Computed values

1. Ca3Pd3H2 (calcium palladium hydride) (space group P4/mmm, no. 123): r²SCAN calculated band gap 0.00 eV
2. LaCd2SbO6 (space group Cm): HSE06 calculated least direct gap 3.14 eV, density 7.16 g/cm³
3. Li4ZnN2 (space group R-3m): AMSET (r²SCAN's bands fitted to HSE06's, with spin-orbit coupling) share of polar phonons in the pure crystal's scattering of holes at 300 K 82 %
4. K3Nb2V3O14 (potassium niobium vanadium oxide) (space group P31m, no. 157): r²SCAN calculated band gap 2.59 eV
5. Ta2MoH2 (tantalum molybdenum hydride) (space group I4/mmm, no. 139): r²SCAN volume 11.4 Å³ per atom
6. YCuSi (yttrium copper silicide) (space group P6_3/mmc, no. 194): r²SCAN formation energy -0.74 eV per atom
7. hafnon (hafnium orthosilicate): PBEsol, quasi-harmonic to first order mean linear thermal expansion at 300 K by PBEsol 2.9 10⁻⁶/K, mean linear thermal expansion from 300 to 1000 K by PBEsol 4.1 10⁻⁶/K, mean Grüneisen parameter at 300 K by PBEsol 0.75 [experiment: linear thermal expansion coefficient 3.6 10⁻⁶/K (298 to 1573 K, XRD)]
8. SrBrCl (space group P-62m): PET-OMAD rise of pressure for each kelvin at fixed volume and 300 K by a learned potential 3.17 MPa/K
9. Tl2CdSnTe4 (space group I-42m): HSE06 calculated least direct gap 0.91 eV
10. intermetallic MgZr6CdAl2 (space group Cmmm, no. 65): r²SCAN with the coupling to phonons Sommerfeld coefficient γ in r2SCAN 27.41 mJ/(mol K²)
11. ordered Ta0.5Nb0.5O2 (space group Cmmm, no. 65): r²SCAN+rVV10 formation energy -2.83 eV per atom
12. CaNb2O6 (space group Pbcn), gap: G0W0: the Bethe-Salpeter equation (on r²SCAN's bands, from G0W0's gap) calculated photon energy of the first bright exciton (counted from G0W0's gap) 4.89 eV
13. ordered Rb0.5Na0.5F (space group R-3m, no. 166): r²SCAN+rVV10 volume 16.4 Å³ per atom
14. CsCu3S3 (cesium copper sulfide) (space group P-62m, no. 189): PBE volume 33.0 Å³ per atom
15. intermetallic ThPd2 (space group Cmcm, no. 63): r²SCAN volume 20.7 Å³ per atom
16. calcium carbonate (space group R32, no. 155): PBEsol largest longitudinal piezoelectric stress coefficient e 0.46 C/m², largest longitudinal piezoelectric strain coefficient d 15.1 pC/N, largest longitudinal piezoelectric voltage coefficient g 159.5 mV m/N, largest piezoelectric shear coefficient of any cut 42.4 pC/N, hydrostatic piezoelectric coefficient 0.0 pC/N, largest coupling k² of a plate's longitudinal thickness vibration 2.0 %
17. LiReO4 (space group I41/a): r²SCAN calculated band gap 4.03 eV
18. marcasite iron ditelluride (space group Pnnm, no. 58): r²SCAN, of the electrons alone refractive index 4.475, birefringence 0.598
19. B2 LuCd: PBEsol logarithmic mean energy of the phonons that couple 9.7 meV, product of λ and the phonons' mean square energy 40 meV²
20. Ca5Ti2As6 (space group Pbam), start: r²SCAN: G0W0@r²SCAN least direct gap by G0W0 from r2SCAN 1.65 eV, excess of the least direct gap over the band gap by G0W0 from r2SCAN 0.03 eV
21. double perovskite Ca2ZnWO6, gap: G0W0: the Bethe-Salpeter equation (on r²SCAN's bands) binding energy of the lowest singlet exciton by the Bethe-Salpeter equation 0.935 eV, height of the first bright exciton above the lowest singlet 264 meV, separation of the lowest singlet from the first that isn't dark 173 meV, total oscillator strength of the first bright exciton 0.72 per nm³, best-polarised oscillator strength of the first bright exciton 2.2 per nm³, height of the lowest singlet exciton above the lowest triplet 345.5 meV
22. Lu2CBr2 (space group R-3m, no. 166): HSE06+D3 volume 21.4 Å³ per atom
23. lithium aluminum bromide (space group I-4, no. 82): r²SCAN highest vibration at Γ, without the longitudinal shift 396 cm⁻¹, strongest Raman line between 120 and 400 cm⁻¹ 206 cm⁻¹, scattering efficiency of the strongest Raman line between 120 and 400 cm⁻¹ 111.8 10⁻⁹ per cm and steradian, scattering efficiency of all the Raman lines between 120 and 400 cm⁻¹, longitudinal ones aside 119.4 10⁻⁹ per cm and steradian, share of the strongest Raman line between 120 and 400 cm⁻¹ in the spectrum's area 41 %
24. SrSnP (strontium tin phosphide) (space group P4/nmm, no. 129): r²SCAN share of sunlight that a flat surface absorbs 56 %, plasmonic quality −ε1/ε2 at 532 nm 0.00, reflectance at 532 nm 39 %, transmittance of daylight through a film 10 nm thick 43 %, contrast of the reflectance between polarisations at 532 nm 9 points, ratio of the second-greatest to the greatest of the three principal plasma energies 1
25. SrNi3S4 (strontium nickel sulfide) (space group I-42m, no. 121): PBEsol formation energy -0.74 eV per atom
26. K2Nb2Si3O12 (space group P2_13, no. 198), compare: mixture: RPBE against the same mixture energy in RPBE above the mixture of its competing phases 20 meV per atom
27. Sc2Cd6SnC (scandium cadmium tin carbide) (space group R-3m, no. 166), wavelength: 532, thickness: 10: PBEsol yellowness b* 2, chroma C* 2, share of sunlight that a flat surface absorbs 17 %, transmittance of daylight through a film 10 nm thick 19 %, width of the hyperbolic range of photon energy 0.00 eV, contrast of the reflectance between polarisations at 532 nm 0 points
28. ordered K0.5Na0.5SbS2 (space group C2, no. 5): G0W0 with spin-orbit coupling calculated band gap 2.32 eV
29. intermetallic CsAu2Zn (space group R-3m, no. 166): r²SCAN width of the hyperbolic range of photon energy 0.94 eV, chroma C* 5, lightness L* 83, redness a* 0.00, yellowness b* 5, least plasma energy over polarisations 1.45 eV
30. RbMo2SbO8 (space group C2/c): DD-r²SCANH with spin-orbit coupling calculated band gap 2.77 eV
31. intermetallic Ti3Cu (space group P4/mmm, no. 123): r²SCAN volume 15.7 Å³ per atom [experiment: volume 15.53 Å³/atom (diffraction)]
32. ordered Ba0.5Ca0.5TeS3 (space group R3, no. 146), start: r²SCAN: GW (G0W0@r²SCAN) calculated band gap 2.38 eV